Computed values

calcium strontium zirconium oxide CaSrZr2O6 (space group Cmmm, No. 65) by WC → formation energy -3.54 eV per atom
BaSrNiWO6 (space group F-43m), +1.6% uniaxial strain along [001] by DFT (PBE) → largest spin moment on one atom 1.599 μB
CuAu-type NaBi by revPBE → volume 30.1 Å³ per atom
PtSi (platinum monosilicide) (space group P6_3mc, No. 186) by DFT (PBE) (remark: doubtful: it includes the strain energy of another functional's geometry) → energy relative to the P213 structure 77.85 meV/atom
strontium tin oxide SrSn2O3 (space group P4/nmm, No. 129) by DFT-LDA → density of states within about 0.4 eV of the Fermi level 0.248 states/eV per atom
lanthanum iron sulfide LaFeS3 (space group Pm-3m, No. 221) by DFT-LDA → density of states within about 0.2 eV of the Fermi level 0.831 states/eV per atom, spin polarisation near the Fermi level -71.79 %, largest spin moment on one atom 2.097 μB
cadmium zinc selenide Cd4ZnSe5 (space group Imm2, No. 44) by r2SCAN meta-GGA → formation energy -0.77 eV per atom
Ca3Ni8Al4 (space group P63mc) by DFT (PBE) → lattice constant a 8.583 Å, lattice constant c 7.286 Å
PdSe (space group P42/m), -3% biaxial strain in the (001) plane by DFT (PBE) → strain normal to the (001) plane 3.203 %
magnesium zinc germanide Mg2ZnGe (space group Cmcm, No. 63) by DFT (PBE) → formation energy -0.09 eV per atom
RbZn2Al2 intermetallic (space group I4/mmm, No. 139) by PET-OMat-S (machine-learned potential) (remark: doubtful: it relaxed to a cell whose proportions differ from the given one's by over 8%) → volume 24.3 Å³ per atom
Mo4Se7Te (space group Cm) by GFN1-xTB (tight binding) → mean electron effective mass 0.84 electron masses
IrCo3GeSi3 (space group R3), at 4.5 GPa by PET-MAD-S 1.6 (machine-learned potential) → volume 11.3 Å³ per atom
lutetium cobalt boride LuCo4B (space group P6/mmm, No. 191), FM ordering by DFT (PBEsol) → density of states within about 0.4 eV of the Fermi level 1.141 states/eV per atom, spin polarisation near the Fermi level -51.42 %, largest spin moment on one atom 1.545 μB
antifluorite dipotassium telluride by GW (G₀W₀@PBE) → calculated smallest direct gap 4.023 eV
GaAlN2 (space group P3m1) by DFT (PBEsol) → formation energy -1.02 eV per atom
V2S3Se, freestanding sheet by HSEsol → net magnetic moment 0.33 μB per atom
IrNi3GeSi3 (space group Pm, No. 6), biaxial ε∥ = +0.75%, (001) plane by PET-MAD-S 1.6 (machine-learned potential) → volume 13.0 Å³ per atom
CuZnO2 (space group P-4m2) by DFT-LDA → density of states within about 0.2 eV of the Fermi level 0.448 states/eV per atom, mean Fermi velocity 2.218 10⁵ m/s, spin polarisation near the Fermi level -79.49 %, largest spin moment on one atom 0.547 μB
Ge2PBr, sheet, -2% biaxial strain in its plane by DFT-LDA → electron affinity 4.55 eV
cubic gallium(III) antimonide by SCAN → volume 28.5 Å³ per atom
Ge3Si3N8 (space group R3), +1.5% uniaxial strain along [0001] by DFT (PBEsol) → volume 10.5 Å³ per atom
BaCl2 (space group P-62m) by PET-OMat-S+D3(BJ) (machine-learned potential) → volume 29.3 Å³ per atom [observed: BaCl2 (Fm-3m): volume = 32.95 Å³/atom (diffraction)]
lead titanium tin oxide Pb2TiSnO6 (space group P4mm, No. 99) by PBEsol+U → volume 13.3 Å³ per atom
hexagonal indium mononitride, -0.5% uniaxial deformation along [0001] by AM05 → lowest optical phonon at the zone centre (negative if imaginary) 85.12 cm⁻¹
hafnium platinum sulfide HfPtS4 (space group P2/m, No. 10), biaxially strained by +2% in the (100) plane, cell otherwise fixed by vdW-DF-C09 → energy relative to the unstrained cell 8.388 meV/atom, mean in-plane stress, positive in tension 3.267 GPa
Bi2SeTe2, freestanding sheet, -2% in-plane uniaxial strain perpendicular to the shortest lattice vector by DFT (PBE) (remark: doubtful) → electron affinity 4.83 eV
BaIn2SiGe (space group I4mm, No. 107) by SevenNet-0 (machine-learned potential) → bulk modulus 39 GPa
Ga5Al2PAs6 (space group R3m, No. 160) by GFN1-xTB (tight binding) → bulk modulus 54 GPa
GeSi11 (space group P-4m2) by GFN1-xTB (tight binding) (remark: doubtful) → mean electron effective mass 0.36 electron masses
AlSb (space group F-43m) by DFT-LDA → volume 28.4 Å³ per atom [observed: volume = 28.86 Å³/atom (diffraction)]
mercury zinc sulfide HgZnS2 (space group P3m1, No. 156), fixed HgZnSe2 cell by DFT (PBE) → lowest optical phonon at the zone centre (negative if imaginary) 43.93 cm⁻¹